Simulation summary

r²SCAN run on AgAl4Ge2Y in R-3m finished: enthalpy of formation = -0.32 eV per atom
r²SCAN run on CaAuAs in P31m, S substituting for As (next to 3 Au and 6 Ca), 1 in 9 finished: calculated largest energy gap near the Fermi level = 0.212 eV, calculated gap between the highest occupied and lowest unoccupied levels = 0.000 eV
PBEsol run on Y3Rh in Pnma, (100) surface, 3.5 Å film finished: electronic density of states near the Fermi level (within about 0.2 eV) = 1.516 states/eV per atom
HSE06 run on O3VZn(010) surface in Cmcm, 10.2 Å film finished: calculated energy band gap = 3.24 eV
MS-PBEl run on barium selenide in Pm-3m finished: volume per atom = 32.2 Å3/atom [experiment: BaSe (Fm-3m): volume 35.94 Å³/atom (diffraction)]
r²SCAN run on HfNbTi2O8 in Cmmm, (010) surface, 10.0 Å film (remark: doubtful) finished: max. atomic spin moment ms = 0.667 Bohr magnetons
SevenNet-l3i5 (machine-learned potential) run on AlB2 in P6/mmm, (10-11) surface, 6.1 Å film finished: surface energy = 1.53 J/m²
mBEEF run on PdRh2Sn(100) surface in I4/mmm, 6.1 Å film finished: work function φ = 4.80 eV
PBEsol run on AuCu2GaTe4 in I-42m, Si incorporated on the Ga sublattice (Si(Ga)), 1 in 4 finished: electronic density of states near the Fermi level (within about 0.4 eV) = 0.493 states/eV per atom
r2SCAN+D3(BJ) run on InGa3As4 in Amm2 (remark: doubtful: it includes the strain energy of another functional's geometry) finished: excess enthalpy over a mechanical mixture of P42/mnm InAs and P42/mnm GaAs = 18.82 meV/atom
LDA run on CoSiSr(100) surface in P4/nmm, 9.7 Å film (remark: doubtful: it includes the strain energy of another functional's geometry) finished: surface energy = 1.21 J/m²
r²SCAN run on Ag4Ca5Pd(110) surface in P4/mmm, 10.2 Å film finished: average nearest-neighbor distance = 2.998 angstrom, extent of the slab's atomic coordinates along the surface normal = 8.169 angstrom, min. internuclear distance = 2.861 angstrom
r²SCAN run on wolframite-type scandium tantalate, Al incorporated on the Sc sublattice (Al(Sc)), 1 in 4 finished: a = 4.722 angstrom, lattice parameter b = 5.644 angstrom, c = 5.057 angstrom, average distance from the impurity site to the 6 nearest atoms = 1.967 angstrom, change in cell volume per atom = -3.527 %
PBEsol run on AlGa5N3P3 in Cm, neutral vacant Ga site (Va(Ga)) (next to 3 N and 1 P), 36-atom cell finished: electronic density of states near the Fermi level (within about 0.4 eV) = 0.229 states/eV per atom
r2SCAN+D3(BJ)-ATM+SOC run on AgAu2GaSc4 in R-3m, neutral antisite Ga on the Ag sublattice (Ga(Ag)), 32-atom cell finished: electronic density of states near the Fermi level (within about 0.4 eV) = 0.709 states/eV per atom
r²SCAN run on Cu9Ni3Pt4 in Amm2, neutral vacant Pt site (Va(Pt)) (next to 10 Cu and 2 Ni), 32-atom cell finished: electronic density of states near the Fermi level (within about 0.4 eV) = 0.598 states/eV per atom, spin polarization P close to the Fermi level = -39.41 %, max. atomic spin moment ms = 0.828 Bohr magnetons
TASK run on Pt4S3Te5 in P3m1, neutral vacant S site (Va(S)) (site 2 of 3), 36-atom cell finished: electronic density of states near the Fermi level (within about 0.4 eV) = 0.342 states/eV per atom
LAK run on Sc2GaAlAs4 in Amm2 finished: electron effective mass m* = 0.43 m0
rVV10 run on 2H-tantalum diselenide, Mg incorporated on the Ta sublattice (Mg(Ta)), 1 in 8 (remark: doubtful: the cell may not be fully relaxed) finished: electronic density of states near the Fermi level (within about 0.4 eV) = 0.613 states/eV per atom
PBEsol run on Zr15C10N2O3 in Cm, close pair (remark: doubtful) finished: pair binding energy (negative = bound) = 0.061 eV
r²SCAN run on Zr3Ag5, (110) film, about 7 Å thick, with Au for the outermost Ag finished: electronic density of states near the Fermi level (within about 0.2 eV) = 0.627 states/eV per atom
BEEF-vdW run on Cd4Mg2S5Se in Cm, Mn incorporated on the Cd sublattice (Mn(Cd)) (site 2 of 4), 1 in 12 (remark: doubtful: it includes the strain energy of another functional's geometry) finished: substitution energy E_sub = -0.04 eV
WC run on In3LaY2Ga3 in Amm2 (remark: doubtful: it includes the strain energy of another functional's geometry) finished: enthalpy of formation = -0.56 eV per atom
HSE06 run on GaPd2Sc6Sn3 in I4mm finished: enthalpy of formation = -0.74 eV per atom